Computed values

According to PBEsol, MgBeSi2As4 [I-4] has a reciprocal of the direction-averaged inverse hole effective mass of 0.252 m₀, an arithmetic mean of the Voigt and Reuss shear moduli of 38.22 GPa, a polycrystalline Young's modulus (Hill) of 97.30 GPa, a highest Γ-point phonon frequency of the simulation cell of 479.1 cm^-1, an enthalpy of mixing ΔH_mix from the I-42d end members MgSiAs₂ and BeSiAs₂ of 45.49 meV per atom and a polycrystalline Poisson's ratio ν (Hill average) of 0.273.

At the PBEsol level, KLiSnS₂ [No. 12] shows an arithmetic mean of the Voigt and Reuss shear moduli of 6.43 GPa, a polycrystalline Young's modulus (Hill) of 17.08 GPa, a polycrystalline Poisson's ratio ν (Hill average) of 0.328, a longitudinal wave velocity of the polycrystalline aggregate of 2.924 km s⁻¹ and a polycrystalline transverse sound velocity of 1.480 km s⁻¹.

According to MS1, HfGaAl [P-6m2] has an E_f of -0.37 eV/atom.

At the optB88-vdW level, MgCd3S4 [R3m] shows a calculated electronic band gap of 1.32 eV.

According to HSEsol, La2Ru4ZnGe3 [P-4m2] has a density of states within about 0.2 eV of the Fermi energy of 0.291 states/eV per atom.

At the PET-MAD-S 1.6+D3(BJ) (machine-learned potential) level, Rb₂CdZnBi₂ [No. 187] shows an arithmetic mean of the Voigt and Reuss shear moduli of 16.11 GPa, a polycrystalline Young's modulus (Hill) of 39.44 GPa, a second-order elastic constant C11 of 63.85 GPa, a second-order elastic constant C12 of 19.85 GPa, a second-order elastic constant C13 of 11.40 GPa and a second-order elastic constant C33 of 25.58 GPa.

At the PBEsol level, AlB₃N₄ [No. 115] (uniaxially strained by +3% along [110]) shows a softest optical mode frequency at q = 0 (negative if unstable) of 272.3 cm^-1, a directionally averaged lattice thermal conductivity κL at 300 K of 205.2 W/m-K, a lattice thermal conductivity perpendicular to the c axis at 300 K of 242.0 W/m-K, a phonon thermal conductivity along the c-axis at 300 K of 131.7 W/m-K and a lattice thermal conductivity (κxx + κyy + κzz)/3 at 300 K with one isotope per element of 227.2 W/m-K.

According to PET-MAD-S 1.6 (machine-learned potential), In6AlSb7 [I-4m2] has an arithmetic mean of the Voigt and Reuss shear moduli of 22.25 GPa, a polycrystalline Young's modulus (Hill) of 57.24 GPa, a second-order elastic constant C11 of 79.06 GPa, a second-order elastic constant C12 of 19.76 GPa, a second-order elastic constant C13 of 35.28 GPa and a second-order elastic constant C33 of 63.18 GPa.

At the rVV10 level, In₂Ga₂S₃Se [No. 156] shows a me* of 0.11 m₀.

Measurements on Gd2O2S (P-3m1) find a volume of 17.12 Å³/atom (diffraction). According to HSE06, hexagonal Gd2O2S [P-3m1] has an atomic volume of 17.2 Å3/atom.

According to r2SCAN+D4, BaSrAgAuO₄ [No. 2] (remark: doubtful) has an ε(0) of 15.6.

According to r2SCAN, BaSr₂ZnSi₂O₈ [No. 164] has an atomic volume of 13.2 Å3/atom.

According to HSE06, ZrTi₅C₆ [No. 164] has a calculated electronic band gap of 0.00 eV.

At the PBEsol level, CsAlH₂ [No. 63] shows a me* of 0.29 m₀.

According to LDA, Ag₅In [No. 155] has a softest optical mode frequency at q = 0 (negative if unstable) of 72.28 cm^-1.

According to rVV10, NiTe [R-3m] (+2% uniaxial strain along [1-100], other dimensions held) has a calculated electronic band gap of 0.00 eV.

According to WC, TaCuAl₂ [No. 123] (in the unit cell of TaCuGa₂) has a density of states within about 0.2 eV of the Fermi energy of 0.253 states/eV per atom and an average electron speed at the Fermi level of 6.537 10⁵ m/s.

At the LDA level, Cd₆SeS₅ [No. 189] shows a K0 of 95 GPa.

According to r2SCAN+rVV10, Ba₂Cu₃AgO₄ [No. 12] (uniaxially strained by +1% along [010]) has an atomic volume of 16.8 Å3/atom.

According to optPBE-vdW, AuSeCl [No. 2] (remark: without LO-TO splitting) has a highest phonon wavenumber at q = 0 (without LO–TO splitting) of 325 cm^-1.

At the r2SCAN level, In₂Ga₂PAs₃ [No. 25] (remark: without LO-TO splitting) shows a highest phonon wavenumber at q = 0 (without LO–TO splitting) of 331 cm^-1.

At the r2SCAN level, Rb3K3OTe2 [Fmm2] shows an E_f of -1.19 eV/atom.

According to HISS, Sr₂Cd₄AlInSi₂ [No. 5] (under 1 GPa pressure) has a density of states within about 0.2 eV of the Fermi energy of 0.183 states/eV per atom.

According to PBEsol, Ti₃Rh₂Ag [No. 123] has a net spin moment of 0.11 μ_B/atom.

According to PBEsol, CdHgSb2As2 [Pm] has an atomic volume of 24.7 Å3/atom.

According to HSE12s, TaVGa [No. 74] ((100) biaxial strain, ε = -1%) has a calculated electronic band gap of 0.00 eV.

At the vdW-DF-cx level, Y₃N [No. 167] shows an atomic volume of 22.7 Å3/atom.

At the r2SCAN level, MgPdGa [P-6m2] shows an intrinsic resistivity at 300 K of 8.6 μΩ-cm.

At the PET-OMat-S (machine-learned potential) level, NbSi₃CGe₃ [No. 160] (remark: without LO-TO splitting) shows a highest phonon wavenumber at q = 0 (without LO–TO splitting) of 579 cm^-1.

According to PBEsol, HfMn₃P₂ [No. 107] (in the unit cell of HfTi₃P₂) has a net spin moment of 1.23 μ_B/atom.

According to LDA, Hf₄VRu [No. 123] (remark: not the ground state) has a calculated electronic band gap of 0.00 eV.

According to r2SCAN, TaRh₂ [No. 63] has a density of states within about 0.2 eV of the Fermi energy of 0.619 states/eV per atom.